First-principles data

## Mg2CrSeO8 (space group Amm2)
PET-OMat-S (machine-learned potential) results
cell volume per atom: 13 Å3/atom

## Nb2Mo2Ge3Si5 (space group Amm2)
GGA-PBEsol results
cell volume per atom: 14 Å3/atom

## LiH (space group Fm-3m)
PET-OMAD-S (machine-learned potential) results
cell volume per atom: 8 Å3/atom
experiment: volume 8.16 Å³/atom (diffraction)

## NaYF4 (space group R-3m), +0.5% [0001] uniaxial strain
GGA-PBE results
cell volume per atom: 14 Å3/atom

## Bi2FeAlO6 (space group P4/mmm)
GGA-PBE results
cell volume per atom: 11 Å3/atom

## InGaScAlO6 (space group Cm), -1.5% [010] uniaxial strain
PET-OMat-S (machine-learned potential) results
cell volume per atom: 12 Å3/atom

## Sr4Ti3O10 (space group I4/mmm)
GGA-PBEsol results
cell volume per atom: 13 Å3/atom

## LaYO3 (space group P3m1)
MACE-MPA-0+D3(BJ) (machine-learned potential) results
cell volume per atom: 15 Å3/atom

## cubic GeTe (space group Fm-3m)
r²SCAN results
cell volume per atom: 26 Å3/atom
experiment: volume 26.81 Å³/atom (diffraction)

## FeNiP (space group Pm), biaxially strained by -2% in the (010) plane
PET-OMat-S (machine-learned potential) results
cell volume per atom: 11 Å3/atom

## Eu2Ni2Tl (space group P4/mbm)
PBE+U results
cell volume per atom: 23 Å3/atom

## InAl4Sb5 (space group Cm)
LDA results
cell volume per atom: 30 Å3/atom